Computed values

Co2GeSi (P21) was studied in DFT (PBEsol), where its lattice constant a equals 4.485 Å, its lattice constant b equals 4.486 Å, its lattice constant c equals 4.496 Å, its density equals 8.026 g/cm³, its mean distance to the nearest neighbour equals 2.327 Å and its β of the conventional cell equals 90.54 °. Experiment gives ScAgGe (P-62m) a = 6.865 Å (Guinier powder X-ray diffraction). Within DFT (PBEsol), ScAgGe (P-62m) is found to have a lattice constant a of 6.813 Å, a lattice constant c of 3.997 Å, a density of 6.990 g/cm³, a mean distance to the nearest neighbour of 2.682 Å and a shortest distance between two atoms of 2.589 Å. Measurements on InSb (F-43m) find a = 6.479 Å (cubic) and a density of 5.8 g/cm³ (zincblende, 300 K). zinc-blende InSb (F-43m) was studied in DFT (PBEsol), where its lattice constant a equals 6.498 Å, its density equals 5.728 g/cm³, its mean distance to the nearest neighbour equals 2.814 Å and its mean distance from In to its 4 nearest neighbours equals 2.814 Å. Au substituting for Ni in CoNi3Si8 (Pm-3m) (1 in 6) was studied in DFT (PBEsol), where its lattice constant a equals 5.435 Å, its mean distance from the doped site to its 8 nearest neighbours equals 2.492 Å and its change in volume per atom equals 4.614 %. RbKGeF6 (P3m1) was studied in DFT (PBE), where its lattice constant a equals 5.865 Å, its lattice constant c equals 4.931 Å, its density equals 3.518 g/cm³, its mean distance to the nearest neighbour equals 2.088 Å and its shortest distance between two atoms equals 1.837 Å. Within DFT (PBE), the P_Se defect in pyrite-type PdSe2 (1 in 16) is found to have a lattice constant a of 6.242 Å, a mean distance from the doped site to its 4 nearest neighbours of 2.421 Å and a change in volume per atom of -1.346 %. In the lab, NbCoSb (F-43m) shows a = 5.901 Å (half-Heusler, polycrystal, hot pressed at 900 C, trace Nb3Sb, X-ray diffraction). half-Heusler NbCoSb (F-43m) was studied in DFT (PBEsol), where its lattice constant a equals 5.899 Å. Within DFT (PBEsol), SnTe (Immm) (under -2% of biaxial strain in the (110) plane) is found to have a lattice constant a of 4.349 Å, a lattice constant b of 4.514 Å and a lattice constant c of 6.150 Å. The Cd_In defect (site 2 of 5) in In5Al3P4As4 (P1) (1 in 10) was studied in DFT (PBEsol), where its lattice constant a equals 4.057 Å, its lattice constant b equals 9.256 Å, its lattice constant c equals 10.91 Å, its mean distance from the doped site to its 4 nearest neighbours equals 2.570 Å and its change in volume per atom equals -0.412 %. The Sb_Pb defect (site 2 of 4) in Mg2Pb4S5Se (P3m1) (1 in 12) was studied in r2SCAN meta-GGA, where its lattice constant a equals 4.002 Å, its lattice constant c equals 20.57 Å, its mean distance from the doped site to its 6 nearest neighbours equals 2.875 Å and its change in volume per atom equals -0.888 %. The C_P defect (next to 3 Ta and 3 W) in TaWMoP3 (P3m1) (1 in 12) was studied in r2SCAN meta-GGA, where its lattice constant a equals 3.238 Å, its lattice constant c equals 9.603 Å, its mean distance from the doped site to its 6 nearest neighbours equals 2.362 Å and its change in volume per atom equals -2.178 %. Within DFT (PBEsol), the Nb_W defect in TiWO5 (Cc) (1 in 4) is found to have a lattice constant a of 12.53 Å, a lattice constant b of 4.815 Å, a lattice constant c of 5.448 Å, a mean distance from the doped site to its 6 nearest neighbours of 1.990 Å and a change in volume per atom of 0.434 %.